Computed values

Compound	Space group	Method	Energy of formation [eV per atom]	experiment
TiCrNi₆	P-6m2	r2SCAN meta-GGA	-0.20	-
NaOsO₄	I4₁/a	r2SCAN meta-GGA	-1.35	-
Y₆SbTe₅	C2/m	r2SCAN+rVV10	-1.54	-
NaYCl₄	P2/c	r2SCAN+rVV10	-2.51	-
LiAg₃Br₄	I-42m	r2SCAN+rVV10	-0.70	-
SrHfTaIr2	I-4m2	r2SCAN meta-GGA	-0.67	-
C10H3Br2Cl2IN2	P1	r2SCAN+rVV10	0.10	-
ScCu2Au	Pmmn	r2SCAN meta-GGA	-0.40	-
BaNiZrS₃	Cmcm	r2SCAN meta-GGA	-1.76	-
Nb2Ga	P42/mnm	r2SCAN meta-GGA	-0.36	-
Hf₂InN	R-3m	r2SCAN meta-GGA	-1.09	-
Ba₃AgGa	C2/m	r2SCAN meta-GGA	-0.26	-
TlCu₂OsCl₈	P-1	r2SCAN+rVV10	-0.80	-
Ta2NbPt8	C2/m	r2SCAN meta-GGA	-0.71	-
CuTaS₂	P6₃/mmc	r2SCAN meta-GGA	-0.86	-
C₉H₇CrO₃	P-1	r2SCAN+rVV10	-0.28	-
BaPd2PtAs2	I4/mmm	r2SCAN meta-GGA	-0.71	-
Ba₂PtAmO₆	C2/m	r2SCAN meta-GGA	-2.42	-
Sr₂InGeTe₅	Cmc2₁	r2SCAN+rVV10	-0.98	-
RbTlAgBr₆	C2	r2SCAN+rVV10	-0.78	-
Ta3V3Ir2	R32	r2SCAN meta-GGA	-0.53	-
C₇H₄OBr₂	P2₁/m	r2SCAN+rVV10	0.00	-
YSe₃O₉	Cc	r2SCAN meta-GGA	-1.24	-
RaPdPoO₆	P312	r2SCAN meta-GGA	-1.25	-
γ′-Pt₃Al	-	r2SCAN meta-GGA	-0.72	Pt3Al (P4/mbm): formation enthalpy = -280 kJ/mol, or -0.7255 eV/atom (quoted from the de Boer 1988 and Pretorius 1991 compilations)
HoAu₃Al₇	R-3c	r2SCAN meta-GGA	-0.56	-
Hf4BSe5	C2/m	r2SCAN meta-GGA	-1.37	-
LaPtCuSn₂	I-4m2	r2SCAN meta-GGA	-0.68	-
NaTlP2O7	P-1	r2SCAN meta-GGA	-2.08	-
KPtS₂O₉	P-1	r2SCAN meta-GGA	-1.27	-
Sr₂Ir₃CuAs₄	P-4m2	r2SCAN meta-GGA	-0.62	-
CaAgIrF₆	P-31c	r2SCAN meta-GGA	-2.32	-